When W2IrPt (space group Pmm2, orthorhombic) is calculated with PET-OMAD-S (machine-learned potential), the compression modulus is 327 GPa. When Ga2InP3 (space group P3m1, trigonal) is calculated with r2SCAN meta-GGA, the theoretical lowest direct bandgap is 1.383 eV. We ran GGA-PBEsol on SrCd2As2 (space group P-3m1, trigonal) and found that its elastic stiffness constant C33 is 85.30 GPa, its elastic stiffness constant C44 is 26.27 GPa, its polycrystalline Poisson's ratio ν (Hill average) is 0.260, its polycrystalline P-wave velocity is 3.938 km s⁻¹, its transverse wave speed cT in a polycrystalline solid is 2.244 km s⁻¹ and its Debye temperature derived from elastic moduli is 253.7 K. When InGaPAs (space group R3m) is calculated with GGA-PBEsol, the arithmetic mean of the Voigt and Reuss shear moduli is 36.49 GPa, the E_VRH is 92.73 GPa, the elastic stiffness constant C11 is 122.0 GPa, the elastic stiffness constant C12 is 42.52 GPa and the elastic stiffness constant C13 is 35.82 GPa. When hcp Zn (space group P6_3/mmc, hexagonal) is calculated with r2SCAN meta-GGA, the ρ(300 K) is 6 micro-ohm cm. Measurements on it find a resistivity of 6.1 μΩ cm (hcp, 293 K). When AlB2-type ZrB2 (space group P6/mmm) (+1% biaxial strain in the (10-10) plane) is calculated with r2SCAN meta-GGA, the mean atomic volume is 10 A^3/atom. In the lab, unstrained ZrB2 (P6/mmm) shows a volume of 10.18 Å³/atom (diffraction). When Ta3Ru2Al (space group P4/mmm) is calculated with GGA-PBEsol, the in-plane ρ0 × λ (⊥ c) is 9.633 10⁻¹⁶ Ω m², the ρ0λ along c is 35.06 10⁻¹⁶ Ω m², the polycrystalline Poisson's ratio ν (Hill average) is 0.314, the polycrystalline P-wave velocity is 4.869 km s⁻¹, the transverse wave speed cT in a polycrystalline solid is 2.533 km s⁻¹ and the Debye temperature derived from elastic moduli is 335.0 K. When rock-salt NaCl (external pressure of 4 GPa) is calculated with revPBE, the harmonic average of the effective mass of holes over crystal directions is 1.194 mₑ. When Cd3SnS4 (space group P4/mmm) is calculated with PET-OMAD-S (machine-learned potential), the mean atomic volume is 21 A^3/atom. When NbSiC2 (space group P3m1) is calculated with GGA-PBEsol, the density of states N(E) averaged over approximately EF ± 0.2 eV is 0.605 states/eV per atom, the mean magnitude of the group velocity on the Fermi surface is 2.941 10⁵ m/s, the arithmetic mean of the Voigt and Reuss shear moduli is 87.03 GPa, the E_VRH is 228.0 GPa, the elastic stiffness constant C11 is 349.0 GPa and the elastic stiffness constant C12 is 128.4 GPa. We ran MS2 on rutile ZnF2 (space group P42/mnm) (at 9 GPa) and found that its mean atomic volume is 11 A^3/atom. Experiment gives ZnF2 (P42/mnm) at ambient pressure a volume of 11.55 Å³/atom (diffraction). We ran PET-OMat-S (machine-learned potential) on ordered Si0.5Sn0.5 (space group P-6m2, hexagonal) and found that its mean atomic volume is 28 A^3/atom. When W2CoNi (space group Pmmm, orthorhombic) is calculated with SevenNet-0 (machine-learned potential), the lowest zone-centre optic mode frequency (negative when imaginary) is 16.67 1/cm. When rock-salt CaSe (space group Fm-3m, cubic) (external pressure of 3 GPa) is calculated with GGA-PBEsol, the harmonic average of the effective mass of holes over crystal directions is 0.364 mₑ, the arithmetic mean of the Voigt and Reuss shear moduli is 39.14 GPa, the E_VRH is 97.33 GPa, the elastic stiffness constant C11 is 149.2 GPa and the elastic stiffness constant C12 is 20.27 GPa. We ran GGA-PBEsol on rock-salt CaO (space group Fm-3m, cubic) (external pressure of 12 GPa) and found that its compression modulus is 166 GPa. In the lab, CaO (lime, Fm-3m) at ambient pressure shows a bulk modulus of 114.7 GPa (single crystal, 298 K, adiabatic). We ran GGA-PBEsol on half-Heusler MgNiSb (space group F-43m) (remark: without LO-TO splitting) and found that its highest optical phonon frequency at Γ is 258 1/cm. When PtCu3 (space group Pm-3m, cubic) (external pressure of 4.5 GPa) is calculated with GGA-PBEsol, the arithmetic mean of the Voigt and Reuss shear moduli is 67.32 GPa, the E_VRH is 183.2 GPa, the elastic stiffness constant C11 is 268.5 GPa, the elastic stiffness constant C12 is 194.8 GPa, the elastic stiffness constant C44 is 100.8 GPa and the polycrystalline Poisson's ratio ν (Hill average) is 0.361. We ran GGA-PBEsol on MoP (space group P-6m2) (at 8 GPa) and found that its density of states N(E) averaged over approximately EF ± 0.2 eV is 0.361 states/eV per atom, its mean magnitude of the group velocity on the Fermi surface is 6.612 10⁵ m/s, its arithmetic mean of the Voigt and Reuss shear moduli is 158.3 GPa, its E_VRH is 397.9 GPa, its elastic stiffness constant C11 is 408.9 GPa and its elastic stiffness constant C12 is 159.7 GPa. We ran DFT-LDA on alpha-BeSO4 and found that its theoretical lowest direct bandgap is 7.313 eV. When YNiSb (space group F-43m, cubic) (+3.6% (001) biaxial strain, out-of-plane dimension fixed) is calculated with GGA-PBE, the energy relative to the unstrained structure is 35.61 meV/atom and the average in-plane stress (tensile positive) is 6.673 GPa. We ran DFT-LDA on GaB3P4 (space group P-43m, cubic) (remark: doubtful: it includes the strain energy of another functional's geometry) and found that its formation energy per atom is -0.2 eV/atom. We ran GGA-PBEsol on GaAl2P2Sb (space group I-4m2, tetragonal) (remark: doubtful) and found that its static relative permittivity is 13. When Cu2O (space group Pn-3m, cubic) (external pressure of 16 GPa) is calculated with GW (G0W0@PBE), the theoretical bandgap is 0.8 eV. In experiments on Cu2O (Pn-3m) at ambient pressure, the band gap is 2.17 eV (0 K). We ran GGA-PBEsol on BeZnTe2 (space group P-4m2, tetragonal) and found that its transverse wave speed cT in a polycrystalline solid is 2.357 km s⁻¹ and its Debye temperature derived from elastic moduli is 267.2 K.